| Formula | Space group | System | Method | Remark | Result | measured |
|---|---|---|---|---|---|---|
| Ga5P2As3 | Imm2, no. 44 | - | GLLB-SC | - | calculated Eg^dir 1.627 eV | GaAs0.6P0.4 (alloy, F-43m): band gap 1.91 eV (300 K) |
| ZnKCsS2O6 | R3m, no. 160 | - | mBJ | doubtful | mh* (harmonic average over directions) 7.620 mₑ | - |
| SnTiS2Se2 | Pm, no. 6 | 2D form, 1 ML | PBE+D3(BJ) | - | average nearest-neighbor distance ⟨dNN⟩ 2.506 angstrom; separation of the outermost nuclei along the surface normal 3.146 angstrom; length of lattice vector a 3.532 angstrom; lattice parameter b 6.414 angstrom | - |
| alpha-quartz SiO2 | P3221 | (0001) surface, 7.3 Å film | HSE06@PBE | - | calculated energy band gap 5.6 eV | bulk SiO2 (quartz, P3121): band gap 9.0 eV (approximate) |
| Ba2MnO3 | C2/c | - | r2SCAN+rVV10 | not the ground state | largest local magnetic moment (spin contribution) 3.815 Bohr magnetons | - |
| MoHfN2 | P-6m2, no. 187 | (11-20) slab, 4.5 Å thick film | PBE | - | DOS within ~0.2 eV of EF 0.582 states/eV per atom | - |
| Zn5MnSe6 | Pmm2, no. 25 | - | HSE06 | - | calculated maximum bandgap in the neighbourhood of the Fermi energy 1.928 eV; calculated energy separation between the highest filled and lowest empty states 1.928 eV; largest local magnetic moment (spin contribution) 4.466 Bohr magnetons | - |
| B11 ZrAg | P4/nmm | neutral Ag vacancy, 32-atom cell | r2SCAN | - | DOS within ~0.4 eV of EF 0.547 states/eV per atom | - |
| HfSiO4 | P-421m, no. 113 | - | HSE06 | - | calculated Eg^dir 4.869 eV | - |
| Y2PBr2Cl | P4/mmm, no. 123 | - | MACE-MPA-0 (machine-learned potential) | - | elastic stiffness coefficient c44 10.48 GPa; maximum phonon frequency at Γ (simulation cell) 234.2 1/cm; formation energy referenced to the P4/mmm phases of Y2PCl3 and Y2PBr3 -10.01 meV atom⁻¹ | - |
| Ga3PAs2 | P63mc, no. 186 | (10-10) slab, 10.2 Å thick film | HSE06@PBE | - | VBM depth below vacuum 5.3 eV | - |
| Sb4Se3Te3 | - | point defect S_{Se} (6-fold site) in a sheet, 1 in every 6 substituted | PBE0@PBE | - | electron affinity 4.1 eV | - |